First-principles data

| Crystal | Symmetry | System | Functional | Remark | Result | expt. |
|---|---|---|---|---|---|---|
| ScHfZnIn | P4mm | - | HISS | - | D(E) averaged from about 0.2 eV below to about 0.2 eV above E_F 0.474 states/eV per atom; mean magnitude of the group velocity on the Fermi surface 3.376 10⁵ m/s | - |
| RbAgBr2 | P4/nmm | - | r2SCAN+D3(BJ)-ATM | - | effective mass of electrons 0.30 m_e | - |
| RuPt₃ | Pm-3m | - | HSE06 | - | D(E) averaged from about 0.4 eV below to about 0.4 eV above E_F 0.927 states/eV per atom | - |
| CsRb₂NbSe₃Te | Cm | under uniaxial strain of +3% in the [010] direction | HSE06 | - | longest Rb bond length in the first coordination shell 3.827 Å | - |
| Sn₂Ge₅Si | P3m1 | +3% strain along [0001], no Poisson relaxation | HISS | - | calculated band gap 0.0 eV | - |
| W₃Ru | Immm | - | PBEsol | - | D(E) averaged from about 0.2 eV below to about 0.2 eV above E_F 0.821 states/eV per atom; mean magnitude of the group velocity on the Fermi surface 4.335 10⁵ m/s | - |
| Sc₄ZrCu | P4/mmm | - | SevenNet-l3i5 (machine-learned potential) | without LO-TO splitting | highest Γ-point phonon frequency 180 1/cm | - |
| LaYGaSi | F-43m | - | LDA | - | ΔE_f -0.5 eV per atom | - |
| Y₃Ni₂Cu | P4/mmm | - | PET-OMat-S (machine-learned potential) | without LO-TO splitting | highest Γ-point phonon frequency 171 1/cm | - |
| V₂CSn MAX phase | P6₃/mmc | - | PBEsol | - | bulk modulus K 148 GPa | - |
| BaPdSnSi2 | I4mm | - | OFR2 | - | V/N 22 Å^3/atom | - |
| wurtzite InAs | P6₃mc | under uniaxial strain of +0.8% in the [0001] direction | rev-vdW-DF2 | without LO-TO splitting | highest Γ-point phonon frequency 206 1/cm | InAs (P63mc): highest zone-centre phonon 217.2 cm⁻¹ (nanostructure, 78 K, Raman scattering) |
| Cs₂K₂Mg₄SbAs₃ | I4mm | - | r2SCAN+SOC | - | m_h* (harmonic average over directions) 0.595 m_e; ΔH_mix relative to CsKMg₂Sb₂ (P4mm) and CsKMg₂As₂ (P4mm) 13.06 meV atom⁻¹ | - |
| LiHClBr | Cm | - | HSE06 | - | calculated band gap 6.2 eV | - |
| MnHfF₆ | R-3 | - | PBEsol | - | V/N 17 Å^3/atom | - |
| SrRu2O6 | P-31m | - | r2SCAN+rVV10 | - | calculated band gap 0.0 eV | band gap 0.4 eV (single crystal, 10 K, Ru L3 RIXS) |